First-principles data

| crystal | space group | system | functional | remark | result | measured |
|---|---|---|---|---|---|---|
| hexagonal IrCuAl$_6$ | P-6m2 | at 10 GPa | revTPSS | - | density of states within about 0.2 eV of the Fermi level 0.303 states/eV per atom | - |
| orthorhombic CoCu$_2$Al | Immm | - | GGA-PBEsol | - | density of states within about 0.2 eV of the Fermi level 0.676 states/eV per atom; mean Fermi velocity 3.412 10⁵ m/s | - |
| Mn6InGaC2 | P4/mmm | - | GGA-PBEsol | - | density of states within about 0.2 eV of the Fermi level 0.771 states/eV per atom; spin polarisation near the Fermi level -41.91 %; largest spin moment on one atom 2.421 μB | - |
| monoclinic PdPt$_2$NiSi$_4$ | Pm | - | GGA-PBEsol | - | density of states within about 0.2 eV of the Fermi level 0.268 states/eV per atom | - |
| cubic CaPb$_3$ | Pm-3m | - | SCAN | doubtful: the k-mesh, or the interpolation on it, may be too coarse | density of states within about 0.2 eV of the Fermi level 0.449 states/eV per atom; mean Fermi velocity 4.883 10⁵ m/s | - |
| tetragonal Mo2B | I4/mcm | - | LDA | - | density of states within about 0.2 eV of the Fermi level 0.686 states/eV per atom | - |
| δ-WN | - | at 8 GPa | GGA-PBEsol | - | density of states within about 0.2 eV of the Fermi level 0.475 states/eV per atom; mean Fermi velocity 7.538 10⁵ m/s | - |
| hexagonal HfReS$_2$Se$_2$ | P-6m2 | +2.4% biaxial strain in the (0001) plane | r²SCAN | - | density of states within about 0.2 eV of the Fermi level 0.367 states/eV per atom | - |
| Zr3S2Se4 | P-3m1 | on the lattice of Pt3S2Se4 | PBE+D3(BJ) | - | density of states within about 0.2 eV of the Fermi level 0.163 states/eV per atom | - |
| PtTi | Pm-3m | on the lattice of NiTi | GGA-PBEsol | - | density of states within about 0.2 eV of the Fermi level 1.215 states/eV per atom; mean Fermi velocity 4.605 10⁵ m/s | - |
| Ta2CrN3 | P-62m | - | LAK | - | density of states within about 0.2 eV of the Fermi level 0.233 states/eV per atom; spin polarisation near the Fermi level 54.70 %; largest spin moment on one atom 2.209 μB | - |
| orthorhombic VMnB | Fmmm | - | GGA-PBEsol | - | density of states within about 0.2 eV of the Fermi level 0.934 states/eV per atom; spin polarisation near the Fermi level -1.30 %; largest spin moment on one atom 0.378 μB | - |
| hexagonal InPbAsI$_2$ | P-6m2 | on the lattice of YPbAsI2 | r2SCAN+rVV10 | doubtful | density of states within about 0.2 eV of the Fermi level 0.154 states/eV per atom | - |
| orthorhombic TiMoN | Imma | - | GGA-PBEsol | - | density of states within about 0.2 eV of the Fermi level 0.608 states/eV per atom | - |
| cubic Mo$_2$Co | Fm-3m | at 3 GPa | LDA | - | density of states within about 0.2 eV of the Fermi level 1.209 states/eV per atom | - |
| orthorhombic La$_2$FeNiGa$_4$ | Amm2 | +2.4% biaxial strain in the (001) plane | GGA-PBE | - | density of states within about 0.2 eV of the Fermi level 0.735 states/eV per atom; spin polarisation near the Fermi level -2.70 %; largest spin moment on one atom 2.105 μB; energy relative to the unstrained cell 8.978 meV/atom; mean in-plane stress, positive in tension 3.021 GPa | - |
| orthorhombic MnFeCoNi | Amm2 | - | GGA-PBE | doubtful | density of states within about 0.2 eV of the Fermi level 0.938 states/eV per atom | - |
| B2 RuAl | - | -2% biaxial strain in the (001) plane | revPBE | - | density of states within about 0.2 eV of the Fermi level 0.761 states/eV per atom; mean Fermi velocity 5.676 10⁵ m/s | - |
| C49 HfSi$_2$ | - | - | GGA-PBE | - | density of states within about 0.2 eV of the Fermi level 0.250 states/eV per atom; Drude plasma energy (mean over directions) 3.885 eV; resistivity times mean free path, ρλ (mean over directions) 21.60 10⁻¹⁶ Ω m² | plasma energy 1.5 eV (Drude parameters from optical data collated by Nava et al.) |
| BeFeNi2 | P4/mmm | - | GGA-PBE | - | density of states within about 0.2 eV of the Fermi level 0.531 states/eV per atom; spin polarisation near the Fermi level -24.01 %; largest spin moment on one atom 2.599 μB | - |
| monoclinic Mo$_2$CoS$_4$ | C2/m | +2% biaxial strain in the (010) plane, other dimensions held | LDA | - | density of states within about 0.2 eV of the Fermi level 0.541 states/eV per atom | - |
| monoclinic TaGaAs | C2 | - | GGA-PBE | - | density of states within about 0.2 eV of the Fermi level 0.426 states/eV per atom | - |
| C40 NbSi2 | P6422 | -3.6% biaxial strain in the (0001) plane | LDA | - | density of states within about 0.2 eV of the Fermi level 0.439 states/eV per atom | - |
| monoclinic TiMo | C2/m | +2.25% uniaxial strain along [001], other dimensions held | BLYP | - | density of states within about 0.2 eV of the Fermi level 1.338 states/eV per atom | - |
| monoclinic ZrTi$_3$Si$_4$ | Pm | - | PBE+rVV10L | - | density of states within about 0.2 eV of the Fermi level 0.312 states/eV per atom | - |
| KCuWN2 | P-4m2 | - | WC | - | density of states within about 0.2 eV of the Fermi level 0.585 states/eV per atom | - |
| hexagonal Mn$_3$Fe$_3$GaBi | P-6m2 | - | GGA-PBEsol | - | density of states within about 0.2 eV of the Fermi level 0.876 states/eV per atom; spin polarisation near the Fermi level 14.11 %; largest spin moment on one atom 2.066 μB | - |
| Fe3Al | Fm-3m | at 12 GPa | GGA-PBE | - | density of states within about 0.2 eV of the Fermi level 0.857 states/eV per atom; mean Fermi velocity 2.452 10⁵ m/s; spin polarisation near the Fermi level -31.72 %; largest spin moment on one atom 2.273 μB | Fe3Al (D03, Fm-3m) at ambient pressure: ordered moment 1.46 μB (for Fe, 298 K, A site, neutron diffraction) |
| cubic Si$_7$C | P-43m | -4.5% biaxial strain in the (001) plane | LDA | - | density of states within about 0.2 eV of the Fermi level 0.174 states/eV per atom; energy relative to the unstrained cell 46.29 meV/atom; mean in-plane stress, positive in tension -9.593 GPa | - |
| rhombohedral TaWC$_2$ | R-3m | +1.2% uniaxial strain along [0001] | GGA-PBE | - | density of states within about 0.2 eV of the Fermi level 0.381 states/eV per atom; mean Fermi velocity 7.471 10⁵ m/s; energy relative to the unstrained cell 2.036 meV/atom; uniaxial stress, positive in tension 5.057 GPa | - |
| TiOHCl | Pmm2 | - | GGA-PBE | - | density of states within about 0.2 eV of the Fermi level 0.329 states/eV per atom; mean Fermi velocity 2.439 10⁵ m/s; spin polarisation near the Fermi level 12.97 %; largest spin moment on one atom 0.972 μB | - |
| Si5C2Ge3 | I-4m2 | +3% biaxial strain in the (001) plane | LDA | - | density of states within about 0.2 eV of the Fermi level 0.090 states/eV per atom | - |